Calculated properties

## Cl6 Mn1 Ti1 (#148), +2.25% shear, axes [11-20] and [0001]
LDA results
net magnetic moment: 0.62 μB per atom

## C3 N6 Y2 (#12)
PET-MAD-S 1.6 (machine-learned potential) results
bulk modulus: 103 GPa

## ordered TiCoPdGa0.5Al0.5 (#115)
r2SCAN results
formation energy: -0.62 eV per atom

## Ba2MgN6C6O6 (R-3)
r2SCAN results
volume: 11.4 Å³ per atom
measured: volume = 11.37 Å³/atom (153 K, diffraction)

## C4 Si2 Ti1 W1 (#156), ordering with P3m1 symmetry, 20% of pairs unlike
rSCAN results
calculated band gap: 0.00 eV

## Ag1 Cu3 Ga3 (#107)
MS1 results
density of states within about 0.2 eV of the Fermi level: 0.275 states/eV per atom

## HfZr3S6Se2 (R-3m), on the lattice of TiZr3S6Se2
r2SCANh results
calculated band gap: 0.79 eV

## Ti6In2O (P-3m1), started as C2/m
r2SCAN results
volume: 16.2 Å³ per atom